L12 LuPt3: calculated and measured properties

Volume: calculated: revPBE 17.3 Å³/atom; optB88-vdW 17 Å³/atom; MACE-MPA-0 (a learned potential that was trained on PBE), at its own relaxed structure and not DFT's 17.07 Å³/atom; DFT (LDA) 15.91 Å³/atom; PET-OMAD-S (machine-learned potential) 16.41 Å³/atom; BLYP 18.05 Å³/atom; DFT (PBE) 17.06 Å³/atom; RPBE 17.41 Å³/atom; DFT (PBEsol) 16.3 Å³/atom; PET-MAD-S 1.6 (machine-learned potential) 16.74 Å³/atom; DFT (r2SCAN) 16.63 Å³/atom; BEEF-vdW 17.39 Å³/atom; PBE0 16.6 Å³/atom; hybrid DFT (HSE06) 16.62 Å³/atom | measured: 16.33 Å³/atom (diffraction)
Lattice constant a: calculated: hybrid DFT (HSE06) 4.051 Å; DFT (PBE) 4.084 Å; B3LYP 4.124 Å; revPBE+D3 4.015 Å; r²SCAN+D3 4.031 Å; DFT (r2SCAN) 4.056 Å; vdW-DF-cx 4.033 Å; PBE0 4.049 Å; OFR2 4.033 Å; r²SCAN+rVV10 4.034 Å; AM05 4.02 Å; vdW-DF2 4.22 Å; DFT (PBEsol) 4.025 Å; DFT (LDA) 3.992 Å | measured: 4.027 Å (diffraction)